Computed values

- LaSc₂Ga₂N₅ (R-3m, no. 166): DFT (PBEsol) (remark: doubtful) mean electronic relative permittivity 11.01, long-wavelength refractive index (mean over directions) 3.317
- Tl₂HgSiSe₄ (I-42m, no. 121), [110]–[001] shear strain: +3.6%: DD-RSH-CAM calculated band gap 1.61 eV
- HfNb₂N (P4/nmm, no. 129), +3% isotropic strain within the (001) plane: PET-MAD-S 1.6 (machine-learned potential) energy relative to the unstrained cell 18.05 meV/atom, mean in-plane stress, positive in tension 6.077 GPa
- SrLiN (I4mm): PET-OMAD-S+D3(BJ) (machine-learned potential) lowest optical phonon at the zone centre (negative if imaginary) -121.2 cm⁻¹
- NaRhTe2 (R-3m): PET-OMat-S (machine-learned potential) (remark: without LO-TO splitting) top optical phonon 192 cm-1
- ZrAgInSn (Pmmm): DFT (PBEsol) energy of formation -0.33 eV/atom
- NbSe2 (C2/m): rVV10 volume 22.6 Å³/atom; vs expt.: NbSe2 (P-6m2): volume 21.56 Å³/atom (diffraction)
- HfNi₄Al₃ (P4/mmm, no. 123): DFT (PBEsol) volume 12.8 Å³/atom
- Ba₂CaScSb₂ (P-4m2, no. 115): r2SCAN-L density of states within about 0.2 eV of the Fermi level 1.412 states/eV per atom
- cotunnite (PbCl2) (Pnma), at 8 GPa: r2SCAN meta-GGA elastic Debye temperature 206.5 K; vs expt.: PbCl2 (orthorhombic, Pnma) at ambient pressure: Debye temperature 148.7 K (298 K, from elastic constants, from Hill average velocities, Brillouin scattering elastic constants)
- Co₅Ni (P4/mmm, no. 123): HSE06 hybrid DFT (remark: doubtful: the run may have ended in a false, metastable or unconverged electronic or spin state) energy of formation -0.15 eV/atom
- MgAgInGa (Cm, no. 8): DFT-LDA energy of formation -0.09 eV/atom